First-principles data

Q: What does DFT-PBEsol give for Cu substituting for Mg in Mg2AuAg (space group P4/mmm) (1 in 16)?
A: The electronic DOS in a window of about ±0.4 eV centered on the Fermi energy is 0.276 states/eV per atom.

Task: estimate the DFT-PBEsol result for Zn₂CuAg (space group Imma).
Answer: cell volume per atom 13.9 Å³ per atom

Q: What does HSEsol give for Se substituting for O in Hf2O (space group Pnnm) (1 in 8)?
A: The electronic DOS in a window of about ±0.4 eV centered on the Fermi energy is 0.241 states/eV per atom.

Task: estimate the DFT (LDA) result for Sn substituting for Sb (site 4 of 4) in Sb4Te3 (space group C2/m) (1 in 24).
Answer: ΔE_sub -0.26 eV

Task: estimate the AM05 result for a neutral Ta vacancy (site 5 of 7) in Ta₁₃Mo₃ (space group Amm2) (Ta-rich limit, 32-atom supercell) (remark: doubtful: it includes the strain energy of another functional's geometry).
Answer: formation energy E_f 4.04 eV

Q: What does DFT-r2SCAN give for an As-for-P substitution in copper thiophosphate (Cu₃PS₄) (space group I4̄2m) (1 of 4 replaced)?
A: The median optical transition energy E_med is 3.953 eV.

Task: estimate the r²SCAN+D3(BJ) result for a neutral F interstitial in Cd4SSe2Te (space group R3m) (48-atom cell, from the pure elements).
Answer: formation energy E_f -2.19 eV

Q: What does DFT-PBEsol give for a Hf-for-Ga substitution in chalcopyrite copper gallium telluride (1 of 8 replaced)?
A: The total spin moment m_s of the cell is 0.926 μ_B and the maximum local spin moment is 0.368 μ_B.

Task: estimate the DFT-HSE06 result for Hg₆Cd₂SeS₃Te₄ (space group Pm).
Answer: computed bandgap 0.00 eV

Task: estimate the DFT-r2SCAN result for the (110) surface of LiBa2RuO6 (space group Fm-3m) (5.6 Å film).
Answer: mean nearest-neighbour (NN) spacing 2.022 Å, film thickness (nucleus to nucleus) 5.109 Å and shortest interatomic contact 1.758 Å

Q: What does DFT-HSE06 give for NbMo₄Cr (space group P4/mmm) (remark: doubtful: it includes the strain energy of another functional's geometry)?
A: The E_f is 0.16 eV atom⁻¹.

Q: What does DFT-r2SCAN give for TeSe₃O₈ (space group C2) (remark: doubtful)?
A: The m_h* (harmonic average over directions) is 2.294 m0.

Q: What does optB88-vdW give for Hg substituting for In in InSeS (space group P21/c) (1 in 8) (remark: doubtful: it includes the strain energy of another functional's geometry)?
A: The ΔE_sub is 1.57 eV.

Q: What does DFT-PBEsol give for a Sn-for-Ga substitution in HfPtGa (space group P6̄2c) (1 of 12 replaced)?
A: The ΔE_sub is 0.44 eV.

Q: What does rVV10 give for CoAl₃ (0001) (space group P6₃/mmc) (11.2 Å thick) (remark: doubtful: it includes the strain energy of another functional's geometry)?
A: The surface energy is 1.62 J/m^2.

Q: What does rVV10 give for Te₂As₂S (space group C2/m)?
A: The incompressibility is 38 GPa.

Q: What does DFT-PBEsol give for an Ir-for-Al substitution in Ti₂AlC MAX phase (1 of 8 replaced)?
A: The electronic DOS in a window of about ±0.4 eV centered on the Fermi energy is 0.534 states/eV per atom.

Task: estimate the PET-OMAD-S (machine-learned potential) result for a neutral P self-interstitial in GaAl₂N₂P (space group P3m1) (24-atom host supercell, chemical potentials taken from the elemental phases).
Answer: formation energy E_f 3.25 eV

Task: estimate the DFT-r2SCAN result for Hg₂Zn₃SeS₂Te₂ (space group Cm).
Answer: electron effective mass m* 0.07 m0

Task: estimate the DFT-PBEsol result for an As-for-O substitution (1-fold site) in a sheet of zirconium tungstate (ZrW₂O₈) (1 of 24 replaced) (remark: doubtful).
Answer: ionisation energy 6.58 eV

Q: What does DFT-r2SCAN give for a (110) film of ScPtAgIn (about 12 Å thick, with Li for the outermost Ag)?
A: The electronic DOS in a window of about ±0.2 eV centered on the Fermi energy is 0.510 states/eV per atom.

Task: estimate the DFT-PBEsol result for cubic barium zirconate (space group Pm3̄m).
Answer: computed largest gap near E_F 3.162 eV and computed HOMO-LUMO energy gap ΔE_HL 3.162 eV
Measurements on it find a band gap of 5.0 eV (perovskite, powder, optical spectroscopy).

Q: What does DFT-r2SCAN give for AuGaTe₂ (space group I4̄2d)?
A: The elastic stiffness coefficient c44 is 28.53 GPa, the isotropic Poisson ratio (VRH) is 0.324, the polycrystalline longitudinal sound velocity is 3.385 km s⁻¹, the polycrystalline transverse sound velocity is 1.726 km s⁻¹ and the Debye characteristic temperature from elastic data is 185.2 K.

Q: What does HSE12s give for CsSnSb (space group P6₃mc)?
A: The computed bandgap is 0.52 eV.

Task: estimate the DFT-r2SCAN result for CsNpCuS₃ (space group Cmcm).
Answer: net magnetic moment μ 0.50 μB/atom

Task: estimate the DFT-r2SCAN result for Ti₆CN₂ (001) (space group P4₂/mnm) (4.6 Å thick).
Answer: electronic DOS in a window of about ±0.2 eV centered on the Fermi energy 1.058 states/eV per atom

Q: What does TM give for Au₂AlGaGe₂Se₈ (space group C2) (remark: doubtful: it includes the strain energy of another functional's geometry)?
A: The E_f is -0.31 eV atom⁻¹.

Task: estimate the DFT-PBEsol result for AlTiSiN (space group P63mc).
Answer: min. optical phonon freq. at Γ (imag. as negative) -25.50 cm-1

Q: What does DFT-PBEsol give for Mn substituting for In in wurtzite InN (space group P63mc) (12.5% Mn) (remark: doubtful: the moment doesn't fit the electron count, so bands are partly filled on this k-mesh)?
A: The computed HOMO-LUMO energy gap ΔE_HL is 0.000 eV.

Q: What does DFT-r2SCAN give for a neutral Ga vacancy in Mn₆FeGaN₂ (space group Fm3̄m) (supercell size: 40 atoms)?
A: The electronic DOS in a window of about ±0.4 eV centered on the Fermi energy is 0.604 states/eV per atom, the spin polarization ratio near the Fermi energy is -42.19 %, the total spin moment m_s of the cell is 91.88 μ_B and the maximum local spin moment is 3.216 μ_B.

Task: estimate the mBEEF result for the (110) surface of Ti5Ru4Ga (space group P4/mmm) (8.7 Å film).
Answer: work function 4.68 eV

Task: estimate the TM result for a (100)-oriented film of iridium monoboride (IrB) (slab thickness of about 8 Å).
Answer: work function 5.14 eV